At the HSE06 + spin-orbit coupling level, Cu2SiSeS2 [Imm2] shows an intrinsic S at T = 600 K (DOS scattering model) of -704 μV K⁻¹ and an intrinsic S at T = 900 K (DOS scattering model) of -473 μV K⁻¹.
Measurements on SnS (Pnma) find an electronic permittivity of 19 (single crystal, along b, 300 K, oscillator fit to polarised far-infrared reflectivity). Measurements on SnS (orthorhombic) find a refractive index of 3.6 (single crystal, infrared, extrapolated to zero wavelength, excluding lattice and free-carrier parts, infrared reflection). According to HSE, triclinic SnS [P-1] has an ε<sub>inf</sub> of 11.9, a n of 3.45, an optical birefringence of 0.371, a reflectance R (hν < E<sub>g</sub>) of 0.303 and an electronic polarizability α<sub>e</sub> of 9.28 Å³ per formula unit.